DFT results

crystal & symmetry & functional & remark & result & measured \\
\hline
LiCH₃S & P2₁/m & r2SCAN+D4 & - & density ρ 1.12 g/cm³; E_hull (compound itself excluded from the hull) 88 meV atom⁻¹ & - \\
Nb₃LiO₈ & P6̄2m & hybrid DFT (HSE06) & without LO-TO splitting & highest-frequency Γ mode without LO–TO splitting 849 cm^-1 & - \\
Ir₃ScB & Pm3̄m & DFT (r2SCAN) & - & formation energy from the elements -0.70 eV per atom & - \\
Rh₂Ac & Fd3̄m & DFT-PBEsol & - & formation energy from the elements -0.55 eV per atom & - \\
Cd₃SiO₅ & R3m & hybrid DFT (HSE06) & - & atomic volume 17.2 Å^3/atom & - \\
La4O4TeSe & P4/mmm & DFT (r2SCAN) & - & magnetic moment 0.00 μ_B/atom & - \\
Pd₃Ca₂Ge & R3̄m & DFT (r2SCAN) & - & ρ_ph(300 K) along the most conductive axis 8.99 μΩ·cm; electrical resistivity anisotropy ratio (max/min) 1.97; Ziman resistivity ρ_e-ph at T = 77 K (r²SCAN) 2.40 μΩ·cm; phonon-limited (1/ρ)(dρ/dT) at T = 300 K from r2SCAN 0.353 % per K; r2SCAN Drude scattering time τ at 300 K 20.6 fs; Drude plasma frequency calculated with r2SCAN 4.21 eV & - \\
Zn₂HgS₃ & Cmc2₁ & r2SCAN+rVV10 & without LO-TO splitting & highest-frequency Γ mode without LO–TO splitting 336 cm^-1 & - \\
Ga₃Ir₂ & P3̄m1 & r2SCAN+rVV10 & - & computed band gap 0.00 eV & - \\
W₄Mg₃Cs₂O₁₆ & I4̄2d & DFT (r2SCAN) & - & formation energy from the elements -2.51 eV per atom & - \\
MgLa₂O₄ & Cmce & DFT (LDA) & without LO-TO splitting & highest-frequency Γ mode without LO–TO splitting 705 cm^-1 & - \\
Sn₅Nb₃Cs₂I & R3̄m & DFT (r2SCAN) & - & formation energy from the elements -0.40 eV per atom & - \\
KMgSb & P4/nmm & r2SCAN+rVV10 & - & atomic volume 31.4 Å^3/atom & volume = 31.65 Å³/atom (diffraction) \\
Pt5CdP & P4/mmm & phonons alone in r2SCAN, at 300 K & - & electronic mean free path ℓ at T = 300 K calculated with r²SCAN 12.8 nm & - \\
Li4Hf16Pd17Sn17 & I-4 & DFT (r2SCAN) & - & formation energy from the elements -0.75 eV per atom & - \\
ThSe₂ & Pnma & hybrid DFT (HSE06) & - & computed E_g^dir 1.23 eV & - \\
CdNaP & Pnma & DFT (r2SCAN) & - & average effective mass of the heavier carrier 0.61 m₀ & - \\
CsIBrF & P4mm & hybrid DFT (HSE06) & - & computed band gap 2.54 eV & - \\
MoSe₂S₂ & R3̄ & DFT (r2SCAN) & - & formation energy from the elements -0.07 eV per atom & - \\
BeCaB₂O₅ & C2 & hybrid DFT (HSE06) & - & computed E_g^dir 7.31 eV & - \\
antifluorite Na₂Te & - & G0W0 with spin-orbit coupling & - & computed band gap 3.78 eV & - \\
(H3O)Ge2HBr2 & R3m & r2SCAN with spin-orbit coupling & - & valence-band-edge spin splitting calculated with r²SCAN 0.000 meV; Rashba parameter at the VBM (r2SCAN) 0.00 eV Å; r²SCAN spin-splitting energy ΔE at the CBM 0.000 meV; r²SCAN conduction-band-edge Rashba constant 0.13 eV Å; single-axis share of the spin texture at the conduction band minimum in r²SCAN 50 % & - \\
rhombohedral RbGeI₃ & - & hybrid DFT (HSE06) & - & computed E_g^dir 1.00 eV & - \\
Th2SbTe5 & Amm2 & DFT-PBEsol & - & magnetic moment 0.00 μ_B/atom & - \\